Simulation summary

Ag3Cu3In2 (Pmm2), +2% uniaxial strain along [100] / DFT (PBEsol) / lattice constant a: 2.971 Å / lattice constant b: 8.605 Å / lattice constant c: 5.168 Å / density: 9.351 g/cm³ / mean distance to the nearest neighbour: 2.678 Å / shortest distance from Ag to its first shell of neighbours: 2.615 Å
Nb2ZrMoO8 (Pmm2) / DFT (PBEsol) / lattice constant a: 3.520 Å / lattice constant b: 3.521 Å / lattice constant c: 9.883 Å / density: 6.791 g/cm³ / mean distance to the nearest neighbour: 2.081 Å / shortest distance from O to its first shell of neighbours: 2.052 Å
Na2Bi2S3Se (Imm2), under uniaxial strain of +1.6% in the [001] direction / DFT (PBE) / lattice constant a: 5.714 Å / lattice constant b: 5.787 Å / lattice constant c: 12.14 Å / density: 5.288 g/cm³ / mean distance to the nearest neighbour: 2.842 Å / shortest distance from S to its first shell of neighbours: 2.819 Å
PtNi2Cu4 (R3m), under uniaxial strain of +1% in the [0001] direction / DFT (PBE) / lattice constant a: 2.609 Å / lattice constant c: 44.30 Å / density: 10.81 g/cm³ / mean distance to the nearest neighbour: 2.544 Å / shortest distance from Cu to its first shell of neighbours: 2.523 Å / longest distance from Cu to its first shell of neighbours: 2.733 Å
ordered Sn0.5Ge0.5O2 (Pnc2), +1.5% equibiaxial strain in (001) / DFT (r2SCAN) / lattice constant a: 5.082 Å / lattice constant b: 4.626 Å / lattice constant c: 5.468 Å / density: 6.596 g/cm³ / mean distance to the nearest neighbour: 1.910 Å / shortest distance from O to its first shell of neighbours: 1.877 Å
FeNiGe2 (Pmc21), -1.5% biaxial strain in the (001) plane / DFT (PBE) / lattice constant a: 3.224 Å / lattice constant b: 5.943 Å / lattice constant c: 5.610 Å / density: 8.026 g/cm³ / mean distance to the nearest neighbour: 2.358 Å / shortest distance from Ge to its first shell of neighbours: 2.353 Å
Na2MgVF8 (I-4) / PBE+U / lattice constant a: 5.262 Å / lattice constant c: 10.90 Å
NbPt3S6Se2 (P2/m), under an applied pressure of 6 GPa / PBE+D3(BJ) / lattice constant a: 4.869 Å / lattice constant b: 3.515 Å / lattice constant c: 11.93 Å / density: 8.366 g/cm³ / mean distance to the nearest neighbour: 2.412 Å / shortest distance from Pt to its first shell of neighbours: 2.367 Å
Si2CGe (P3m1) / DFT (PBE) / lattice constant a: 3.466 Å / lattice constant c: 5.980 Å / density: 3.758 g/cm³ / mean distance to the nearest neighbour: 2.053 Å / shortest distance from Si to its first shell of neighbours: 1.923 Å / longest distance from Si to its first shell of neighbours: 2.069 Å
TiMoC (I-4m2) / DFT (PBE) / lattice constant a: 4.267 Å / lattice constant c: 8.577 Å / density: 6.628 g/cm³ / mean distance to the nearest neighbour: 2.047 Å / shortest distance from Mo to its first shell of neighbours: 2.002 Å / longest distance from Mo to its first shell of neighbours: 2.138 Å
ordered Hf0.6Zr0.4C (C2/m), under uniaxial strain of +0.8% in the [001] direction / DFT (PBE) / lattice constant a: 10.96 Å / lattice constant b: 3.300 Å / lattice constant c: 8.156 Å / density: 10.09 g/cm³ / mean distance to the nearest neighbour: 2.332 Å / shortest distance from C to its first shell of neighbours: 2.328 Å
ZrNb5N6 (Cmmm), under an applied pressure of 12 GPa / DFT (r2SCAN) / lattice constant a: 4.370 Å / lattice constant b: 13.21 Å / lattice constant c: 4.398 Å / density: 8.369 g/cm³ / mean distance to the nearest neighbour: 2.166 Å / shortest distance from N to its first shell of neighbours: 2.142 Å
ordered SiAs0.5P0.5, nanosheet / DFT (PBE) / lattice constant a: 3.613 Å / lattice constant b: 21.01 Å / mean distance to the nearest neighbour: 2.317 Å / height between the outermost atoms: 4.771 Å / shortest distance from P to its first shell of neighbours: 2.274 Å / longest distance from P to its first shell of neighbours: 2.310 Å
Zr3NbMo2N6 (Cm) / DFT (r2SCAN) / lattice constant a: 15.55 Å / lattice constant b: 3.106 Å / lattice constant c: 5.713 Å / density: 7.737 g/cm³ / mean distance to the nearest neighbour: 2.200 Å / β of the conventional cell: 90.43 °
rhombohedral NdOF (R-3m) / DFT (PBEsol) / lattice constant a: 3.911 Å / lattice constant c: 19.48 Å / density: 6.921 g/cm³ / mean distance to the nearest neighbour: 2.372 Å / shortest distance from O to its first shell of neighbours: 2.314 Å / longest distance from O to its first shell of neighbours: 2.340 Å; vs expt.: a = 3.955, c = 19.711 Å (powder X-ray diffraction); NdOF (phase not stated): density = 6.69 g/cm³
MnVAs2Br2 (Pm) / DFT (PBEsol) / lattice constant a: 5.763 Å / lattice constant b: 3.445 Å / lattice constant c: 6.080 Å / density: 5.717 g/cm³ / mean distance to the nearest neighbour: 2.438 Å / β of the conventional cell: 90.40 °
AgBiCl4, sheet / DFT (PBEsol) / lattice constant a: 3.971 Å / lattice constant b: 7.037 Å / mean distance to the nearest neighbour: 2.689 Å / height between the outermost atoms: 3.219 Å
Gd3Pt4Al2Ge2 (Cmcm) / PBE+U / lattice constant a: 11.38 Å / lattice constant b: 7.312 Å / lattice constant c: 10.81 Å
Pt2Pd4Ge2Si (Pm) / DFT (PBE) / lattice constant a: 6.597 Å / lattice constant b: 3.597 Å / lattice constant c: 6.632 Å / density: 11.94 g/cm³ / mean distance to the nearest neighbour: 2.503 Å / β of the conventional cell: 119.1 °
Ni2ZrO4 (C2/c) / PBE+U / lattice constant a: 10.61 Å / lattice constant b: 6.147 Å / lattice constant c: 10.88 Å / β of the conventional cell: 110.5 °
Ni5S8 (C2/m) / DFT (PBE) / lattice constant a: 10.12 Å / lattice constant b: 6.780 Å / lattice constant c: 7.669 Å / density: 4.521 g/cm³ / mean distance to the nearest neighbour: 2.266 Å / β of the conventional cell: 129.9 °
Sr2Mn2O5 (Pbam), +1.5% biaxial strain in the (010) plane / DFT (r2SCAN) (remark: not the ground state) / lattice constant a: 5.612 Å / lattice constant b: 10.72 Å / lattice constant c: 3.863 Å / density: 5.218 g/cm³ / mean distance to the nearest neighbour: 2.066 Å / shortest distance from O to its first shell of neighbours: 1.890 Å; vs expt.: Sr2Mn2O5 (Pbam): a = 5.523, b = 10.761, c = 3.811 Å (diffraction, on the paper's own axes)
MgI2, nanosheet / DFT (PBEsol) / lattice constant a: 4.128 Å / mean distance to the nearest neighbour: 2.909 Å / height between the outermost atoms: 3.336 Å
GeTiO4 (P-6m2) / DFT (PBEsol) / lattice constant a: 5.780 Å / lattice constant c: 9.374 Å / density: 2.259 g/cm³ / mean distance to the nearest neighbour: 1.749 Å
CsScMn2F10 (Pmma) / PBE+U / lattice constant a: 7.807 Å / lattice constant b: 7.450 Å / lattice constant c: 6.984 Å
Pb2Si6C7Ge (P3m1), -2.4% equibiaxial strain in (0001) / rev-vdW-DF2 / lattice constant a: 3.141 Å / density: 5.807 g/cm³ / mean distance to the nearest neighbour: 1.986 Å / shortest distance from C to its first shell of neighbours: 1.841 Å / longest distance from C to its first shell of neighbours: 2.319 Å
HoCr4Al8 (I4/mmm) / DFT (PBE) / lattice constant a: 8.918 Å / lattice constant c: 5.051 Å
NaCl-type YBi / DFT (PBEsol) / lattice constant a: 6.236 Å / density: 8.158 g/cm³ / mean distance to the nearest neighbour: 3.118 Å; vs expt.: a = 6.256 Å (NaCl type)
Pt3Ag (Pm-3m) / DFT (LDA) / lattice constant a: 3.918 Å / density: 19.13 g/cm³ / mean distance to the nearest neighbour: 2.771 Å; vs expt.: a = 3.88 Å (γ, L1_2 (AuCu3 type), composition approximate)
CoNiGe2Si2 (R-3m) / DFT (PBEsol) / lattice constant a: 3.870 Å / lattice constant c: 19.11 Å / density: 6.409 g/cm³ / mean distance to the nearest neighbour: 2.345 Å / shortest distance from Ge to its first shell of neighbours: 2.328 Å / longest distance from Ge to its first shell of neighbours: 2.394 Å
ScAlN2 (P3m1), -1.2% uniaxial strain along [11-20] / DFT (PBEsol) / lattice constant a: 3.322 Å / lattice constant c: 5.155 Å / density: 3.393 g/cm³ / mean distance to the nearest neighbour: 1.937 Å / shortest distance from N to its first shell of neighbours: 1.882 Å / longest distance from N to its first shell of neighbours: 2.146 Å
In3GaP4 (P-43m), +1.2% biaxial strain in the (111) plane / DFT (PBE) / lattice constant a: 5.879 Å / density: 4.398 g/cm³ / mean distance to the nearest neighbour: 2.486 Å / shortest distance from In to its first shell of neighbours: 2.572 Å / longest distance from In to its first shell of neighbours: 2.589 Å / strain normal to the (111) plane: -0.617 %